DFT results

When Bi$_{3}$Sb in R3m, No. 160 is calculated with PET-OMAD-S (machine-learned potential) (remark: without LO-TO splitting), the highest phonon wavenumber at q = 0 (without LO–TO splitting) is 128 1/cm. When B20 CoSi in P213 (+1.5% biaxial strain in the (111) plane, other dimensions held) is calculated with PBE (remark: without LO-TO splitting), the highest phonon wavenumber at q = 0 (without LO–TO splitting) is 409 1/cm. In experiments on unstrained CoSi (B20 cubic, P213), the highest zone-centre phonon is 423.4 cm⁻¹ (single crystal, 40 K, inelastic neutron scattering). We ran PET-OMAD-S (machine-learned potential) on WC-type NbN in P-6m2 (at 2.5 GPa) (remark: without LO-TO splitting) and found that its highest phonon wavenumber at q = 0 (without LO–TO splitting) is 549 1/cm. We ran r²SCAN on Na$_{2}$NiO$_{2}$ in Immm, No. 71 (+1% [100] uniaxial strain) (remark: without LO-TO splitting) and found that its highest phonon wavenumber at q = 0 (without LO–TO splitting) is 611 1/cm. When ordered Cs$_{0.5}$Na$_{0.5}$F in P4/mmm, No. 123 is calculated with PET-MAD-S 1.6 (machine-learned potential) (remark: without LO-TO splitting), the highest phonon wavenumber at q = 0 (without LO–TO splitting) is 273 1/cm. We ran PBEsol on ordered MgS$_{0.5}$Se$_{0.5}$ in P$\bar{4}$m2, No. 115 ((001)-plane biaxial strain: +2%) (remark: without LO-TO splitting) and found that its highest phonon wavenumber at q = 0 (without LO–TO splitting) is 318 1/cm. We ran MACE-MPA-0+D3(BJ) (machine-learned potential) on KScHf$_{2}$O$_{6}$ in Amm2, No. 38 (remark: without LO-TO splitting) and found that its highest phonon wavenumber at q = 0 (without LO–TO splitting) is 802 1/cm. We ran r²SCAN on 2H-copper indium oxide (remark: without LO-TO splitting) and found that its highest phonon wavenumber at q = 0 (without LO–TO splitting) is 724 1/cm. Measurements on CuInO2 (3-layer polytype, R-3m) find a highest zone-centre phonon of 678 cm⁻¹ (powder, Raman). When a nanosheet of iridium(IV) oxide (IrO$_{2}$) (under an in-plane biaxial strain of +1%) is calculated with vdW-DF (remark: without LO-TO splitting), the highest phonon wavenumber at q = 0 (without LO–TO splitting) is 491 1/cm. We ran PBE on rock-salt ScN in Fm-3m (+2.4% uniaxial strain along [110]) (remark: without LO-TO splitting) and found that its highest phonon wavenumber at q = 0 (without LO–TO splitting) is 307 1/cm. Measurements on ScN (Fm-3m) find a highest zone-centre phonon of 340.7 cm⁻¹ (film, spectroscopic ellipsometry). We ran r²SCAN on vacancy-ordered double perovskite Cs2TeCl6 in Fm-3m (+1% biaxial strain in the (001) plane) (remark: without LO-TO splitting) and found that its highest phonon wavenumber at q = 0 (without LO–TO splitting) is 279 1/cm. When unstrained Cs2TeCl6 (Fm-3m) is measured, the highest zone-centre phonon is 289 cm⁻¹ (single crystal, Raman). When PbSrSn$_{2}$O$_{6}$ in P4/mmm, No. 123 is calculated with MACE-MPA-0 (machine-learned potential) (remark: without LO-TO splitting), the highest phonon wavenumber at q = 0 (without LO–TO splitting) is 705 1/cm. When ordered Hf$_{0.75}$Zr$_{0.25}$N in I4/mmm, No. 139 is calculated with PET-OMat-S (machine-learned potential) (remark: without LO-TO splitting), the highest phonon wavenumber at q = 0 (without LO–TO splitting) is 498 1/cm. We ran PBEsol on NiAg in R$\bar{3}$m, No. 166 (+1% [0001] uniaxial strain) (remark: without LO-TO splitting) and found that its highest phonon wavenumber at q = 0 (without LO–TO splitting) is 241 1/cm. We ran r2SCAN+rVV10 on wurtzite InAs in P63mc (remark: without LO-TO splitting) and found that its highest phonon wavenumber at q = 0 (without LO–TO splitting) is 215 1/cm. When InAs (P63mc) is measured, the highest zone-centre phonon is 217.2 cm⁻¹ (nanostructure, 78 K, Raman scattering). When Mg6SeSTe4 in P3 is calculated with SevenNet-l3i5 (machine-learned potential) (remark: without LO-TO splitting), the highest phonon wavenumber at q = 0 (without LO–TO splitting) is 305 1/cm. We ran PBEsol on a nanosheet of niobium(IV) selenide (NbSe$_{2}$) (at the lattice parameters of MoSe$_{2}$) (remark: without LO-TO splitting) and found that its highest phonon wavenumber at q = 0 (without LO–TO splitting) is 325 1/cm. When vacancy-ordered double perovskite cesium titanium(IV) chloride (at a pressure of 3 GPa) is calculated with PBEsol (remark: without LO-TO splitting), the highest phonon wavenumber at q = 0 (without LO–TO splitting) is 338 1/cm. When K$_{5}$AgTe$_{3}$ in P$\bar{6}$2m, No. 189 (at the lattice parameters of K$_{5}$AgSe$_{3}$) is calculated with PBEsol (remark: without LO-TO splitting), the highest phonon wavenumber at q = 0 (without LO–TO splitting) is 208 1/cm. We ran PET-OMat-S (machine-learned potential) on ZrTiWC in P$\bar{6}$m2, No. 187 (remark: without LO-TO splitting) and found that its highest phonon wavenumber at q = 0 (without LO–TO splitting) is 613 1/cm. We ran MACE-MPA-0 (machine-learned potential) on In$_{2}$GaAs$_{3}$ in I$\bar{4}$m2, No. 119 (remark: without LO-TO splitting) and found that its highest phonon wavenumber at q = 0 (without LO–TO splitting) is 225 1/cm. When Pb$_{2}$GeTe$_{3}$ in P3m1, No. 156 is calculated with MACE-MPA-0 (machine-learned potential) (remark: doubtful; without LO-TO splitting), the highest phonon wavenumber at q = 0 (without LO–TO splitting) is 154 1/cm. We ran r²SCAN on ordered Hf$_{0.25}$Zr$_{0.5}$Ti$_{0.25}$O$_{2}$ in C222, No. 21 (remark: without LO-TO splitting) and found that its highest phonon wavenumber at q = 0 (without LO–TO splitting) is 820 1/cm. When fluorite titanium(IV) oxide is calculated with PBEsol (remark: without LO-TO splitting), the highest phonon wavenumber at q = 0 (without LO–TO splitting) is 578 1/cm. In the lab, TiO2 (rutile, P42/mnm) shows a highest zone-centre phonon of 826 cm⁻¹ (B2g, highest Raman-active mode). When scandium orthoaluminate (ScAlO$_{3}$) in R3c, No. 161 ((0001)-plane biaxial strain: +3%) is calculated with PBE (remark: without LO-TO splitting), the highest phonon wavenumber at q = 0 (without LO–TO splitting) is 645 1/cm. When a nanosheet of molybdenum(IV) selenide (MoSe$_{2}$) (under an in-plane biaxial strain of +3%) is calculated with GFN1-xTB (tight binding) (remark: without LO-TO splitting), the highest phonon wavenumber at q = 0 (without LO–TO splitting) is 290 1/cm. When ordered InTe$_{0.5}$Se$_{0.5}$ in R3m, No. 160 is calculated with PBE+D3 (remark: without LO-TO splitting), the highest phonon wavenumber at q = 0 (without LO–TO splitting) is 208 1/cm. When ordered Hf$_{0.5}$Zr$_{0.5}$Mo$_{2}$N$_{3}$ in P3m1, No. 156 is calculated with PET-OMat-S (machine-learned potential) (remark: without LO-TO splitting), the highest phonon wavenumber at q = 0 (without LO–TO splitting) is 776 1/cm. When Li$_{2}$InSn in Fm$\bar{3}$m, No. 225 is calculated with PBEsol (remark: without LO-TO splitting), the highest phonon wavenumber at q = 0 (without LO–TO splitting) is 294 1/cm. We ran PET-OMat-S (machine-learned potential) on rock-salt sodium bromide in Fm$\bar{3}$m, No. 225 ((001)-plane biaxial strain: +1.5%) (remark: without LO-TO splitting) and found that its highest phonon wavenumber at q = 0 (without LO–TO splitting) is 132 1/cm. Experiment gives NaBr (Fm-3m) a highest zone-centre phonon of 135 cm⁻¹ (film, far-infrared transmission). We ran PET-OMat-S (machine-learned potential) on Ge3SSeTe in P3m1 (remark: without LO-TO splitting) and found that its highest phonon wavenumber at q = 0 (without LO–TO splitting) is 230 1/cm. We ran PBE+D3(BJ) on WSSe in P-6m2 (-2.4% biaxial strain in the (0001) plane) (remark: without LO-TO splitting) and found that its highest phonon wavenumber at q = 0 (without LO–TO splitting) is 440 1/cm. Measurements on WSSe (Janus 2H-type monolayer, P3m1) find a highest zone-centre phonon of 423 cm⁻¹ (monolayer, 10 K, Raman).